ZrTi2V2N5 (space group I4/mmm), (110) surface, 6.4 Å film | DFT-r2SCAN | electron work function: 3.0 eV
calcium ruthenium arsenide CaRu₂As₂ (space group I4/mmm), (100) face, 6.2 Å thick | DFT-PBEsol | electron work function: 4.2 eV
Au3Ag2In2 (space group C2/m), (001) surface, 13.2 Å film | DFT-r2SCAN | electron work function: 4.0 eV
Mg-Ga compound Mg₃Ga (space group Pm3̄m), (311) face, 11.7 Å thick | v2-sregTM | electron work function: 3.7 eV
rutile MoO₂(110) surface (space group P4₂/mnm), 13.1 Å thick | DFT-r2SCAN | electron work function: 4.4 eV [observed: MoO2 (monoclinic distorted rutile, P21/c): work function = 5.15 eV (VLEED)]
Ru-Pt compound Ru₃Pt₅ (space group P4/mmm), (110) face, 3.8 Å thick | DFT-HSE06 | electron work function: 5.5 eV
Cu7Al6 (space group R-3m), (10-11) surface, 4.1 Å film | DFT-PBEsol | electron work function: 4.5 eV
lithium palladium hydride LiPdH (space group P4/mmm), (110) face, 15.6 Å thick | WC | electron work function: 3.3 eV
CaCu2Al, (11-20) film, about 10 Å thick, with Sn for the outermost Al | DFT-HSE06 | electron work function: 4.0 eV
tungsten phosphide W₂P₃ (space group C2/m), (001) face, 7.6 Å thick | DFT-r2SCAN | electron work function: 4.7 eV
Mg-La-Ir-Rh compound Mg₄La₂IrRh (space group Amm2), (010) face, 8.3 Å thick | r2SCAN+SOC | electron work function: 3.2 eV
Rh-Pt-Zn compound RhPt₂Zn₃ (space group P4/mmm), (110) face, 10.7 Å thick | DFT-r2SCAN | electron work function: 5.0 eV
Ag₂Cr₂S₆Si(010) surface (space group C2/m), 5.1 Å thick | r2SCAN+rVV10 (remark: not the ground state) | electron work function: 5.0 eV
vanadium telluride VTe₃ (space group P2₁/m), ultrathin sheet, number of layers: 1 | rev-vdW-DF2 | electron work function: 4.8 eV
CoPdNi3 (space group R3m), (11-20) surface, 5.1 Å film | DFT-r2SCAN | electron work function: 4.4 eV
Ba-Mg-La compound Ba₄Mg₅La (space group P4/mmm), (110) face, 5.9 Å thick | SOGGA | electron work function: 2.6 eV
Hf2MnRh (space group P4/mmm), (110) surface, 4.5 Å film | DFT-PBEsol | electron work function: 3.9 eV
Ca-Mg-Y-Zn compound CaMgYZn (space group P4mm), (110) face, 12.6 Å thick | DFT-HSE06 | electron work function: 3.1 eV
GeHgSb₂(110) surface (space group I4̄2d), 9.0 Å thick | DFT (LDA) | electron work function: 4.6 eV
Sc-Ru-Sn compound Sc₂RuSn (space group P4/mmm), (110) face, 9.1 Å thick | DFT-PBEsol | electron work function: 4.0 eV
zirconium niobium selenide Zr₂NbSe₆ (space group C2/m), ultrathin sheet, number of layers: 1 | HSE06+D3(BJ) (remark: doubtful) | electron work function: 5.2 eV
Zr-Co-Ni-Al compound Zr₃CoNi₂Al₃, slab model of the (101̄0) surface, slab thickness of about 12 Å, indexed in the ordered cell, Ni atoms nearest the surface replaced with Pt | TASK | electron work function: 3.4 eV
Y-Sc-Pd compound YScPd₂, slab model of the (110) surface, thickness of about 7 Å, with substitution of the outermost Pd by Ni | DFT-r2SCAN | electron work function: 3.3 eV
gold fluoride AuF₂ (space group Cmce), ultrathin sheet, 4L | DFT (LDA) | electron work function: 6.0 eV